DFT results

formula; space group; system; method; remark; result; experiment
PtPdSi2; No. 31; -; PBEsol; -; density of states within about 0.2 eV of the Fermi energy 0.272 states/eV per atom; -
Cd4Se3Te; No. 156; uniaxial strain ε = -3% along [0001]; bond-order (force field); without LO-TO splitting; highest phonon wavenumber at q = 0 (without LO–TO splitting) 224 cm^-1; -
WMoGe2Si2; No. 8; +2.4% biaxial strain parallel to (010); r2SCAN; -; "length of lattice vector a 8.850 Å; lattice parameter b 3.228 Å; cell length c 6.687 Å; volumetric mass density 9.034 g/cm^3; avg. NN distance rNN 2.650 Å; smallest first-neighbour distance of silicon 2.647 Å"; -
ZrPtSe4; No. 164; uniaxial strain ε = -3% along [11-20]; PBE+D3(BJ); -; "density of states within about 0.2 eV of the Fermi energy 0.178 states/eV per atom; energy relative to the unstrained structure 7.443 meV/atom; stress along the uniaxial loading direction (positive for tension) -3.566 GPa"; -
AlTaO4; P-4m2; -; r2SCAN; -; atomic volume 9.8 Å³/atom; AlTaO4 (C2/m): volume = 11.73 Å³/atom (diffraction)
Fe3CoPd3Ni5; No. 25; -; MACE-MPA-0 (machine-learned potential); without LO-TO splitting; highest phonon wavenumber at q = 0 (without LO–TO splitting) 244 cm^-1; -
cubic CaRuO3; Pm-3m; -; PET-OMat-S (machine-learned potential); -; incompressibility 163 GPa; -
CaMn2Sb2; No. 164; under 6 GPa; PBEsol; -; atomic volume 21.8 Å³/atom; -
Sn3Ge5; No. 6; -; r2SCAN+D3(BJ); -; density of states within about 0.4 eV of the Fermi energy 0.050 states/eV per atom; -
HfZrTi2S8; No. 89; -; PBEsol; without LO-TO splitting; highest phonon wavenumber at q = 0 (without LO–TO splitting) 392 cm^-1; -
Ti3VO8; No. 115; -; LDA; doubtful: the average over energy may be far from the value at the Fermi level itself, and can even change the other way; "density of states within about 0.4 eV of the Fermi energy 0.247 states/eV per atom; spin polarization near the Fermi level 82.58 %"; -
TaCoAl2; P4/mmm; -; RPBE; -; theoretical band gap Eg 0.00 eV; -
HfZr2S6; No. 164; -3.6% biaxial strain parallel to (10-10); LDA; -; "cell length c 8.266 Å; volumetric mass density 5.989 g/cm^3; avg. NN distance rNN 2.483 Å; smallest first-neighbour distance of hafnium 2.467 Å; distance from hafnium to the furthest atom in its first coordination sphere 2.784 Å; strain perpendicular to the (10-10) plane 2.775 %"; -
BaHfTi2O7; No. 74; -; PBEsol; -; formation energy -3.16 eV/atom; -
lead zirconate titanate 50/50; No. 99; -; PBEsol; -; "softest optical mode frequency at q = 0 (negative if unstable) -32.97 cm^-1; orientationally averaged electronic relative permittivity εr,∞ 6.736; isotropically averaged refractive index n(λ → ∞) 2.595; birefringence Δn (ne − no) -0.081"; "PbZr0.5Ti0.5O3 (alloy, P4mm): refractive index = 2.54 (film, ellipsometry at 633 nm); PbZr0.5Ti0.5O3 (perovskite, P4mm): electronic permittivity = 5.64 (film, spectroscopic ellipsometry)"
dimagnesium plumbide; No. 225; under 6 GPa; HSE06; -; theoretical band gap Eg 0.26 eV; -
FeNiB2; Amm2; -; PBE; -; total magnetic moment per atom 0.29 μB/atom; -
La2YAl3O9; No. 65; -; HSE06@PBE; -; theoretical band gap Eg 4.94 eV; -
AlGaZnO4; R3m; +3% uniaxial strain along [11-20]; PBE+D3(BJ); doubtful; mh* (harmonic average over directions) 1.202 m_e; -
Li2TaNbO6; No. 146; ordered R3 structure with 50% unlike-atom pairs; MACE-MPA-0 (machine-learned potential); -; formation energy -2.66 eV/atom; -
Ni4Si3Ge; Pm; +1% uniaxial strain along [100]; PBE; -; "length of lattice vector a 5.306 Å; lattice parameter b 3.352 Å; cell length c 5.695 Å; volumetric mass density 6.420 g/cm^3; avg. NN distance rNN 2.308 Å; smallest first-neighbour distance of silicon 2.286 Å"; -
Ba2Sn; No. 62; uniaxial strain ε = +3% along [001]; PBE; -; atomic volume 45.3 Å³/atom; -
MgSnAl4O8; No. 216; -; PBE; -; average electron effective mass 2.72 m_e; -
tin(IV) oxide; No. 152; -0.5% biaxial strain parallel to (10-10); PBEsol; doubtful; mh* (harmonic average over directions) 3.997 m_e; -
GaAlSb2; No. 8; uniaxial strain ε = -1.5% along [010]; HSE06@PBE; -; theoretical smallest valence-to-conduction band gap at the same k-point 1.205 eV; -
PrFe4Co2P6; No. 63; -; PBE; -; formation energy -0.42 eV/atom; -
iron trigallide; No. 136; +3% biaxial strain parallel to (001); PET-MAD-S 1.6+D3(BJ) (machine-learned potential); -; atomic volume 15.7 Å³/atom; unstrained FeGa3 (P42/mnm): volume = 16.12 Å³/atom (diffraction)
ZrSe2; Fm-3m; -; PBE; doubtful; density of states within about 0.2 eV of the Fermi energy 0.458 states/eV per atom; -
ZrZn3; No. 221; fixed ZrHg3 cell; PBEsol; -; "elastic constant C44 30.44 GPa; polycrystalline Poisson's ratio ν (Hill average) 0.159; longitudinal wave speed cL in a polycrystal 3.002 km/s; S-wave velocity of the polycrystalline material 1.911 km/s; θD from the mean sound velocity 227.2 K"; -
BST 50/50; No. 225; +1% biaxial strain parallel to (110); PBE; -; "volumetric mass density 5.372 g/cm^3; avg. NN distance rNN 2.163 Å; smallest first-neighbour distance of strontium 2.805 Å; distance from strontium to the furthest atom in its first coordination sphere 2.849 Å; strain perpendicular to the (110) plane -0.572 %"; -
CaPtCdSn; Amm2; -; MACE-MPA-0 (machine-learned potential); -; formation energy -0.68 eV/atom; -
PbSiGe2; No. 115; +0.5% biaxial strain parallel to (001); r2SCAN; -; "density of states within about 0.2 eV of the Fermi energy 0.053 states/eV per atom; energy relative to the unstrained structure 0.279 meV/atom; average in-plane stress (tensile positive) 0.508 GPa"; -